We ran optB88-vdW on Y2ZnGa3 [P3m1] (remark: doubtful: it includes the strain energy of another functional's geometry) and found that its energy of formation is -0.63 eV/atom.

When MgAl2GeO6 [R3] is calculated with r²SCAN+D3(BJ)-ATM (remark: doubtful: it includes the strain energy of another functional's geometry), the energy of formation is -2.84 eV/atom.

We ran PBEsol on monoclinic aluminum niobate and found that its energy of formation is -2.91 eV/atom.

When Fe2CoPt3 [P2/m] is calculated with PET-OMat-S (machine-learned potential), the energy of formation is -0.20 eV/atom.

We ran PBEsol+SOC on TaMo [Fd-3m] and found that its energy of formation is -0.10 eV/atom.

We ran WC on Hf₂CSb [R3̄m] (remark: doubtful: it includes the strain energy of another functional's geometry) and found that its energy of formation is -0.76 eV/atom.

We ran PBEsol on NaHgI₃ [C2/m] and found that its energy of formation is -0.84 eV/atom.

When PbZn₃O₄ [P4̄m2] is calculated with MACE-MPA-0 (machine-learned potential), the energy of formation is -1.37 eV/atom.

We ran r2SCAN on CuAu₇Ag₂ [C2] and found that its energy of formation is -0.04 eV/atom.

When ordered PtSi₀.₅Ge₀.₅ [Pmc2₁] is calculated with OFR2, the energy of formation is -0.55 eV/atom.

We ran PBEsol on K₅AuI₄ [C2/m] and found that its energy of formation is -1.30 eV/atom.

We ran optB88-vdW on gold(III) phosphate [I4̄] (remark: doubtful: it includes the strain energy of another functional's geometry) and found that its energy of formation is -1.17 eV/atom.

When Ba2CoGa [R3m] is calculated with HSE06, the energy of formation is 0.14 eV/atom.

We ran vdW-DF3-opt1 on Ti₃RhZn₂ [P4mm] and found that its energy of formation is -0.39 eV/atom.

We ran r²SCAN+rVV10 on CaAu₂F₈ [C2/m] and found that its energy of formation is -2.04 eV/atom.

When Rb2HgBi [Cmcm] is calculated with rev-vdW-DF2 (remark: doubtful: it includes the strain energy of another functional's geometry), the energy of formation is -0.29 eV/atom.

Measurements on AgInTe2 (I-42d) find a formation enthalpy of -115 kJ/mol (at 298 K, by electromotive force measurements). We ran HSE06 on silver indium telluride [P4̄m2] (remark: doubtful: it includes the strain energy of another functional's geometry) and found that its energy of formation is -0.41 eV/atom.

We ran r²SCAN+rVV10+SOC on PtTeCl2 [P21/m] and found that its energy of formation is -0.60 eV/atom.

When NaAlSnO4 [I-4] is calculated with HSE06, the energy of formation is -2.17 eV/atom.

When Ba2TlNbO6 [Fm-3m] is calculated with PBEsol, the energy of formation is -2.48 eV/atom.

When ScIr₂RhB₂ [Cmmm] is calculated with LDA (remark: doubtful: it includes the strain energy of another functional's geometry), the energy of formation is -0.68 eV/atom.

We ran LDA on BaZnIn₃ [I4mm] and found that its energy of formation is -0.43 eV/atom.

When FeNi₂MgN [P4/mmm] is calculated with r2SCAN, the energy of formation is -0.15 eV/atom.

In experiments on SiP (Cmc21), the formation enthalpy is -61.9 kJ/mol (298 K). When silicon phosphide [P6₃mc] is calculated with r²SCAN+D3(BJ), the energy of formation is 0.06 eV/atom.

When Sr₃VPO₈ [R3m] is calculated with r²SCAN+D3(BJ)-ATM, the energy of formation is -3.17 eV/atom.

We ran optPBE-vdW on Cu₂HfSe₃ [P2₁/m] (remark: doubtful: it includes the strain energy of another functional's geometry) and found that its energy of formation is -0.68 eV/atom.

We ran PET-OMAD-S (machine-learned potential) on InZn₅ [P4/mmm] and found that its energy of formation is 0.07 eV/atom.

When CaAgAsO₄ [Cmcm] is calculated with r²SCAN+D3(BJ)-ATM, the energy of formation is -1.86 eV/atom.

We ran r2SCAN on TaIr2Cu [I4/mmm] and found that its energy of formation is -0.49 eV/atom.

When Ge₅C₃ [R3m] is calculated with r2SCAN, the energy of formation is 0.52 eV/atom.

When Ga3AlNAs3 [Cm] is calculated with PBEsol, the energy of formation is -0.29 eV/atom.

We ran BEEF-vdW on SrPbCu2As2 [P-3m1] and found that its energy of formation is -0.42 eV/atom.